Computed values

| crystal | symmetry | case | functional | remark | result | expt. |
|---|---|---|---|---|---|---|
| C<sub>8</sub>Br<sub>8</sub>O<sub>2</sub>Te<sub>2</sub> | P-1 | - | rVV10 | - | directional harmonic mean hole mass ⟨1/m<sub>h</sub>*⟩⁻¹ 1.292 m_0; G<sub>VRH</sub> 6.10 GPa; Young's modulus (Voigt–Reuss–Hill average) 16.08 GPa; Hill-averaged Poisson ratio 0.318 | - |
| V<sub>2</sub>W<sub>2</sub>S<sub>5</sub>Te<sub>3</sub> | Pm | -1.5% biaxial strain in the (100) plane | OFR2 | - | electronic DOS in a window of about ±0.4 eV centered on the Fermi energy 0.538 states/eV per atom | - |
| Fe<sub>5</sub>Si | P-62m | +1% biaxial strain in the (0001) plane | PBEsol+DMFT | - | largest screened d-shell local moment in the paramagnetic phase 0.799 μ_B; max. instantaneous d moment 1.929 μ_B; quasiparticle mass enhancement factor m*/m<sub>b</sub> 2.054 | - |
| RuSc<sub>2</sub>Mg | P4/mmm | - | MACE-MPA-0 (machine-learned potential) | - | elastic tensor component C<sub>44</sub> 49.69 GPa; Hill-averaged Poisson ratio 0.268; longitudinal sound velocity v<sub>l</sub> (polycrystalline) 5.095 km/s; polycrystalline transverse sound velocity 2.868 km/s; Debye temperature from elastic wave velocities 349.9 K | - |
| CoFe<sub>4</sub>Ge<sub>2</sub> | R-3m | - | r²SCAN | - | computed energy gap 0.00 eV | - |
| AgFeIr2 | Fm-3m | - | PET-OMat-S (machine-learned potential) | - | mean atomic volume 14.7 Å³/atom | - |
| ordered HfS<sub>1.5</sub>Se<sub>0.5</sub> | Fmm2 | at 12 GPa | rVV10 | - | mean atomic volume 17.4 Å³/atom | - |
| Ag<sub>3</sub>Rb<sub>3</sub>As<sub>2</sub> | R-3m | - | r²SCAN | - | mean atomic volume 30.1 Å³/atom | - |
| W2Ni | I4/mcm | - | PET-OMat-S (machine-learned potential) | - | elastic tensor component C<sub>44</sub> 125.5 GPa; Hill-averaged Poisson ratio 0.318; longitudinal sound velocity v<sub>l</sub> (polycrystalline) 5.072 km/s; polycrystalline transverse sound velocity 2.619 km/s; Debye temperature from elastic wave velocities 359.6 K | - |
| UK<sub>2</sub>O<sub>4</sub> | I4/mmm | +2% biaxial strain in the (100) plane | DSH | - | computed energy gap 6.22 eV | - |
| C10H4F2O2S | Pnma | at 6 GPa | r2SCAN+D3(BJ) | doubtful: the result may have an error that comes from the set-up or the analysis | CBM effective mass 2.27 m_0 | - |
| PtGaNb<sub>6</sub> | Pm-3 | - | MS2 | - | electronic DOS in a window of about ±0.2 eV centered on the Fermi energy 1.460 states/eV per atom | - |
| CH<sub>2</sub>As<sub>4</sub> | P1 | - | DFT-LDA | doubtful: it includes the strain energy of another functional's geometry | E<sub>form</sub> 0.37 eV per atom | - |
| TiPtNiRu | F-43m | - | MACE-MPA-0 (machine-learned potential) | - | elastic tensor component C<sub>11</sub> 166.3 GPa; elastic tensor component C<sub>12</sub> 246.3 GPa; elastic tensor component C<sub>44</sub> 47.16 GPa | - |
| RuKO<sub>3</sub> | Pm-3m | - | LAK | - | mean atomic volume 12.0 Å³/atom | - |
| chalcopyrite AlAgSe<sub>2</sub> | I-42d | -0.5% biaxial strain in the (001) plane | r²SCAN | - | computed smallest direct gap 1.783 eV | unstrained AlAgSe2 (I-42d): band gap 2.55 eV |